{"formula": "FeMnCoNi", "sg": "Pmmm", "xc": "PBE", "cell volume per atom [Å³ per atom]": 12}
{"formula": "Ag2PbGeSe4", "sg": "I-4", "xc": "PBE", "cell volume per atom [Å³ per atom]": 30}
{"formula": "In3Sb", "sg": "Pmm2", "case": "-3.6% biaxial strain in the (100) plane", "xc": "PBEsol", "cell volume per atom [Å³ per atom]": 26}
{"formula": "Sn3Te2", "sg": "P21/m", "xc": "PBE", "cell volume per atom [Å³ per atom]": 33}
{"formula": "TiTa3Co8", "sg": "P3m1", "xc": "LDA", "cell volume per atom [Å³ per atom]": 12}
{"formula": "wurtzite SiGe", "xc": "PET-OMat-S (machine-learned potential)", "cell volume per atom [Å³ per atom]": 22}
{"formula": "Ni5Ga2P", "sg": "Pbam", "xc": "PBE", "cell volume per atom [Å³ per atom]": 12}
{"formula": "AgSbSeTe", "sg": "P3m1", "case": "(0001) plane strained biaxially by +1%", "xc": "PBE", "cell volume per atom [Å³ per atom]": 27}
{"formula": "PtNi3", "sg": "Pmmm", "xc": "EAM (force field)", "cell volume per atom [Å³ per atom]": 12}
{"formula": "hcp lanthanum", "sg": "P63/mmc", "xc": "CHGNet 0.3.0 (machine-learned potential)", "cell volume per atom [Å³ per atom]": 38, "experiment": "La (Fm-3m): volume 37.03 Å³/atom (diffraction)"}
{"formula": "WMoO6", "sg": "Amm2", "case": "+1.5% [010] uniaxial strain", "xc": "LDA", "cell volume per atom [Å³ per atom]": 14}
{"formula": "TiPdNi2Si4", "sg": "Pm", "case": "-2% biaxial strain in the (001) plane", "xc": "LDA", "cell volume per atom [Å³ per atom]": 13}